OsFeSb$_3$As (Pm), [010] axis strained uniaxially by +3% by SevenNet-l3i5 (machine-learned potential) -> volume 19.9 A^3/atom
Zn$_4$SnSiO$_8$ (F-43m) by PBE -> Hill shear modulus 39.63 GPa, Young's modulus (Voigt–Reuss–Hill average) 109.7 GPa, elastic stiffness coefficient c$_{11}$ 183.4 GPa, elastic stiffness coefficient c$_{12}$ 143.5 GPa, elastic stiffness coefficient c$_{44}$ 62.59 GPa
Cr$_3$ZnN (chromium zinc nitride) (Pm-3m) by HSE03 -> calculated E$_{gap}$ 0.00 eV
KNbO$_3$ (potassium metaniobate) (Pm-3m), [111] axis strained uniaxially by -2.4% by PBE -> volume 12.8 A^3/atom [measured: unstrained KNbO3 (P4mm): volume = 12.98 Å³/atom (diffraction)]